{"formula": "MoSe2", "case": "ultrathin sheet, -0.5% equibiaxial in-plane strain", "xc": "DFT (PBEsol)", "computed Eg [eV]": 1.59}
{"formula": "orthorhombic C2CrN2W3", "sg": "Fmm2", "case": "(001) biaxial strain, ε = -1.2%", "xc": "DFT (PBEsol)", "computed Eg [eV]": 0.00}
{"formula": "sillimanite (Al2O5Si)", "case": "uniaxial strain ε = +2% along [001]", "xc": "HSE06@PBE", "computed Eg [eV]": 6.91, "experiment": "unstrained Al2O5Si (Pnma): band gap = 9.1 eV (single crystal, XPS valence edge plus core-level electron energy loss onset)"}
{"formula": "trigonal GaInP2", "sg": "P3m1", "xc": "hybrid DFT (HSE06)", "computed Eg [eV]": 1.33, "experiment": "GaInP2 (phase not stated): band gap = 1.83 eV (p-type)"}
{"formula": "anti-Ruddlesden-Popper Ca4OSb2", "xc": "DFT (PBEsol)", "computed Eg [eV]": 0.80}
{"formula": "zincblende BP", "case": "uniaxially strained by -1.5% along [111], zero transverse strain", "xc": "DFT (PBE)", "computed Eg [eV]": 1.10, "experiment": "unstrained BP (F-43m): band gap = 2.2 eV (powder, optical spectroscopy)"}
{"formula": "SnSi3O8", "sg": "C2/m", "case": "+1.5% shear strain between [100] and [010]", "xc": "HSE06@PBE", "computed Eg [eV]": 5.01}
{"formula": "monoclinic Ge3SSeTe", "sg": "Cm", "case": "shear strain of +6.75% between the [010] and [001] directions", "xc": "DFT (PBE)", "computed Eg [eV]": 0.17}
{"formula": "trigonal C3GeSi2", "sg": "P3m1", "xc": "rev-vdW-DF2", "computed Eg [eV]": 0.00}
{"formula": "Ba2ZrTiO6", "sg": "P4/mmm", "case": "+3% biaxial strain in the (110) plane, other dimensions held", "xc": "PBE0", "computed Eg [eV]": 4.09, "experiment": "unstrained Ba2ZrTiO6 (alloy, Pm-3m): band gap = 3.3 eV (diffuse reflectance)"}
{"formula": "wurtzite AlSb", "case": "(0001) biaxial strain, ε = +2.4%", "xc": "WC", "computed Eg [eV]": 0.53, "experiment": "unstrained AlSb (zincblende, F-43m): band gap = 1.6 eV (0 K)"}
{"formula": "tetragonal C2HfO8Zr", "sg": "I-4m2", "case": "at 1.5 GPa", "xc": "vdW-DF-cx", "computed Eg [eV]": 4.19}